DFT results

r2SCAN meta-GGA gives Sb substituting for Sn (site 1 of 2) in Sn2Si3GeN8 [Pm] (1 in 4) a total spin magnetic moment of the cell of 1 μB and a largest local spin magnetic moment μ_spin of 0.226 μB.
GGA-PBEsol predicts that a (101̄0)-oriented ZrTa₂C₃ surface [P3̄m1, trigonal] (8.3 Å thick) has an electron work function of 4.50 eV.
HSE06@PBE gives a 2D slab of BN [P6̄m2, hexagonal] (3L) a calculated band gap of 5.77 eV. Experimentally, BN (P-6m2) has an optical gap of 5.83 eV (film, 1 layer, UV-vis absorption).
r2SCAN meta-GGA gives Mn on the Ga site (site 2 of 2) in YGa₂N₃ [P3m1, trigonal] (1 in every 8 substituted) a unit-cell edge length a of 3.357 angstrom, a unit-cell edge length c of 8.336 angstrom, a ⟨dNN⟩ (dopant site, 4-fold coordination) of 2.019 angstrom and a volume change per atom of 0.290 %.
GGA-PBEsol gives the neutral S vacancy (site 3 of 4) in ZnS [R3m, rhombohedral] (32-atom simulation cell) a calculated widest gap in the density of states around EF of 1.694 eV and a calculated ε(lowest unoccupied) − ε(highest occupied) of 1.694 eV. When undoped ZnS (sphalerite, F-43m) is measured, the band gap is 3.6 eV (at Γ).
LDA (VWN) predicts that the (001) surface of MnS [Fm-3m] (7.4 Å film) (remark: not the ground state) has a magnetic moment per atom of 2.22 μB per atom.
GGA-PBEsol gives a (010)-oriented BaAg₂SnS₄ surface [I222, orthorhombic] (7.1 Å thick) a surface formation energy of 0.26 J/m^2.
GGA-PBEsol gives a (010)-oriented C54 TiGe₂ surface (8.5 Å thick) an average DOS within approximately ±0.2 eV of the Fermi level of 0.529 states/eV per atom.
r2SCAN+rVV10 predicts that a (112̄0)-oriented PbSnSSe surface [R3m, rhombohedral] (10.7 Å thick) has an electron affinity χ of 3.79 eV.
SevenNet-0 (machine-learned potential) gives BeFeCoSi [F4̄3m, cubic] an atomic volume of 9.7 Å³/atom.
GGA-PBE predicts that a (112̄0)-oriented SiC surface [P6₃/mmc, hexagonal] (4.3 Å thick) (remark: doubtful) has an average DOS within approximately ±0.4 eV of the Fermi level of 0.431 states/eV per atom.
SevenNet-l3i5 (machine-learned potential) predicts that Ba₂SrPbHf₄O₁₂ [I4/mmm, tetragonal] has an atomic volume of 14.6 Å³/atom.
GGA-PBE gives ScInGa₂O₆ [R3, rhombohedral] (remark: doubtful) a direction-averaged hole mass mh (harmonic mean) of 2.027 m_e.
PBE+D3(BJ) predicts that a sheet of As2Se3 [R-3m] (2 layers) has an ionization potential (IP) of 5.12 eV.
PBE0@PBE predicts that the (110) surface of SiO2 [I-4] (18.8 Å film) has an electron affinity χ of 3.48 eV. In experiments on SiO2 (phase not stated), the electron affinity is 0.9 eV.
revPBE predicts that Rb on the Ba site in BaPtSi₃ [I4mm, tetragonal] (1 in every 5 substituted) (remark: doubtful: it includes the strain energy of another functional's geometry) has an energy of substitution of 2.38 eV.